Simulation summary

formula  space group  case  functional  remark  result  lab value
delta′-NbN  P63/mmc  -0.8% uniaxial strain along [0001]  r²SCAN  -  lattice constant a 2.974 Å; lattice constant c 5.539 Å; density 8.370 g/cm³; mean distance to the nearest neighbour 2.206 Å; shortest distance from N to its first shell of neighbours 2.206 Å; longest distance from N to its first shell of neighbours 2.206 Å  unstrained NbN (δ', anti-NiAs type, P63/mmc): a = 2.968, c = 5.549 Å (298 K); unstrained NbN (δ, cubic, B1 (rock-salt), Fm-3m): density 8.47 g/cm³ (calculated from X-ray lattice constants)
monoclinic HfK2Li2Se4  No. 12  -  PBEsol  -  computed band gap 0.9 eV  -
Sn3GeO8  P-4m2  -2% biaxial strain in the (110) plane  rigid-ion Morse (force field)  -  volume 12 Å³/atom  -
orthorhombic AlMo  No. 51  -  PBEsol  -  density 6.816 g/cm³; mean distance to the nearest neighbour 2.701 Å; lattice constant a 4.518 Å; lattice constant b 2.713 Å; lattice constant c 4.888 Å; mean distance from the Al site to its 12 nearest neighbours 2.771 Å  -
B-type Sc2O3  C2/m  -  GW (G0W0@PBEsol)  -  computed band gap 5.5 eV  Sc2O3 (Ia-3): band gap 6.0 eV (approximate)
tetragonal NbSc2Zn  No. 123  -  HSE06  -  bulk modulus 91 GPa  -
TiTaNiAu  P4mm  -  PBEsol  -  resistivity times mean free path, ρλ (mean over directions) 12.63 10⁻¹⁶ Ω m²; resistivity times mean free path, ρλ (in the basal plane) 10.69 10⁻¹⁶ Ω m²; resistivity times mean free path, ρλ (along c) 19.82 10⁻¹⁶ Ω m²; Poisson's ratio (Hill average) 0.313; longitudinal speed of sound in a polycrystal 4.785 km/s; transverse speed of sound in a polycrystal 2.496 km/s  -
orthorhombic Ga2SeTe2  No. 44  -  MACE-MPA-0 (machine-learned potential)  without LO-TO splitting  highest zone-center phonon frequency 236 cm-1  -
monoclinic C2H3AgClN  No. 11  under 6 GPa  PET-OMat-S+D3(BJ) (machine-learned potential)  -  volume 11 Å³/atom  -
cubic CdGa2O4  No. 227  using the CdIn2O4 cell parameters  PBEsol  doubtful  mean electronic relative permittivity 5.962; long-wavelength refractive index (mean over directions) 2.442  -
RbNiSbF6  P3  -  PBEsol0  -  net magnetic moment 0.2 μB/atom  -
rhombohedral Al2Cd3Te6  No. 146  -  PBEsol  -  volume 33 Å³/atom  -
GaSb  -  +2.4% (111) biaxial strain  r²SCAN  -  energy relative to the unstrained cell 11.79 meV/atom; mean in-plane stress, positive in tension 2.678 GPa  -
tetragonal AuCa2Mg  No. 123  -  r2SCAN+SOC  -  density of states within about 0.2 eV of the Fermi level 0.681 states/eV per atom; mean Fermi velocity 4.927 10⁵ m/s  -
monoclinic CdMg3S2Te3Zn  No. 8  (001) in-plane biaxial strain of -2.4%, no out-of-plane cell relaxation  MACE-MPA-0 (machine-learned potential)  -  energy relative to the unstrained cell 10.34 meV/atom; mean in-plane stress, positive in tension -2.467 GPa  -
tetragonal AgGaI4  No. 82  under 3 GPa  PBEsol  -  volume 32 Å³/atom  -
tetragonal Au5BaZn  No. 119  -  PBEsol  -  volume 20 Å³/atom  -
trigonal CuS2Y  No. 156  -  DD-RSH-CAM  -  computed band gap 2.8 eV  -
B19 AuTi martensite  -  -  HSE06  -  lowest optical phonon at the zone centre (negative if imaginary) 75.31 cm⁻¹  -
tetragonal CuIr  No. 129  -  optB86b-vdW  -  elastic Debye temperature 362.7 K  -
K2NiF4-type O4Sr2V  -  -  PBEsol  without LO-TO splitting  highest zone-center phonon frequency 575 cm-1  highest zone-centre phonon 605 cm⁻¹ (polycrystal, 280 K, Lorentz fit to infrared reflectivity)
tetragonal LiO  No. 136  under 6 GPa  r²SCAN  -  static dielectric constant 7  -
tetragonal IrRu  No. 123  -  PBEsol  -  bulk modulus 370 GPa  -
OZn  -  sheared by +3% between the [0001] and [11-20] axes  DD-PBE0  -  computed smallest direct gap 2.398 eV  unstrained OZn (P63mc): band gap 3.37 eV (300 K)